Calculations on a zinc-on-antimony substitution in Rb3SbF6 (space group R3) (1/4 substitution) with AM05 yield a theoretical maximum gap around the Fermi energy of 4.406 eV and a theoretical HOMO-LUMO gap of 0.000 eV.
Calculations on N substituting for O (site 2 of 2) in NaZnSO4F (space group C2/c) (1 in 16) with DFT-HSE06 yield a theoretical maximum gap around the Fermi energy of 2.958 eV, a theoretical HOMO-LUMO gap of 2.708 eV, a total magnetic moment per cell of 1 μ_B and a maximum local spin moment of 0.539 μ_B.
With DFT-HSE06, we obtain for a neutral rubidium-on-thallium antisite defect (site 1 of 2) in RbScTl2I6 (space group R3) (supercell size: 30 atoms) a theoretical maximum gap around the Fermi energy of 3.293 eV and a theoretical HOMO-LUMO gap of 3.293 eV.
Calculations on ScAl5N6 (space group P-4m2) with WC yield a theoretical maximum gap around the Fermi energy of 2.547 eV and a theoretical HOMO-LUMO gap of 2.547 eV.
Calculations on a germanium-on-aluminum substitution in ReO3-type AlF3 (1/16 substitution) with r²SCAN+rVV10 yield a theoretical maximum gap around the Fermi energy of 4.834 eV and a theoretical HOMO-LUMO gap of 1.043 eV. When undoped AlF3 (R-3c) is measured, the band gap is 11.0 eV (approximate value).
Calculations on a phosphorus-on-mercury substitution in velikite (Cu2HgSnS4) (1/4 substitution) with DFT-HSE06 yield a theoretical maximum gap around the Fermi energy of 0.331 eV and a theoretical HOMO-LUMO gap of 0.000 eV. Experiment gives undoped Cu2HgSnS4 (I-42m) an optical gap of 0.9 eV (at an unstated temperature).
With BEEF-vdW, we obtain for Ga5AlN3P3 (space group Cm) a theoretical maximum gap around the Fermi energy of 0.210 eV and a theoretical HOMO-LUMO gap of 0.210 eV.
With DD-PBE0, we obtain for Br substituting for O in akimotoite (MgSiO3) (space group R-3) (2.38% Br) a theoretical maximum gap around the Fermi energy of 4.422 eV, a theoretical HOMO-LUMO gap of 3.729 eV, a total magnetic moment per cell of 1 μ_B and a maximum local spin moment of 0.305 μ_B. In the lab, undoped MgSiO3 (enstatite, Pbca) shows a band gap of 8.8 eV (300 K, normal-incidence specular reflectance).
With r²SCAN+D3(BJ)-ATM, we obtain for Zr2Sn3S10 (space group P-3m1) a theoretical maximum gap around the Fermi energy of 1.339 eV and a theoretical HOMO-LUMO gap of 1.339 eV.
Calculations on an aluminum-on-gallium substitution in NaGaGeO4 (space group I-4) (1/5 substitution) with DD-RSH-CAM yield a theoretical maximum gap around the Fermi energy of 7.928 eV and a theoretical HOMO-LUMO gap of 7.928 eV.
With GW (G0W0@r²SCAN), we obtain for Al2TeSe4 (space group I4/m) a theoretical maximum gap around the Fermi energy of 2.514 eV and a theoretical HOMO-LUMO gap of 2.514 eV.
With DFT-HSE06, we obtain for Ti substituting for Ir in NaBaIrH6 (space group F-43m) (1 in 4) (remark: doubtful: the cells may be in different spin or electronic states, so their differences needn't come from the stated change) a theoretical maximum gap around the Fermi energy of 2.121 eV and a theoretical HOMO-LUMO gap of 2.121 eV.
Calculations on SnPS3 (space group P21/c) with r²SCAN+rVV10 yield a theoretical maximum gap around the Fermi energy of 1.990 eV and a theoretical HOMO-LUMO gap of 1.990 eV.
With DFT-HSE06, we obtain for Cd3Zn2S3Te2 (space group Cm) a theoretical maximum gap around the Fermi energy of 1.484 eV and a theoretical HOMO-LUMO gap of 1.484 eV.
With DFT-HSE06, we obtain for LaYO2Te (space group I4mm) a theoretical maximum gap around the Fermi energy of 2.245 eV and a theoretical HOMO-LUMO gap of 2.245 eV.
With DD-r²SCANH, we obtain for CaAlSiN3 (space group P2_1) a theoretical maximum gap around the Fermi energy of 5.628 eV and a theoretical HOMO-LUMO gap of 5.628 eV. When CaAlSiN3 (Cmc21) is measured, the optical gap is 5.3 eV (powder, absorption edge, approximate, diffuse reflection).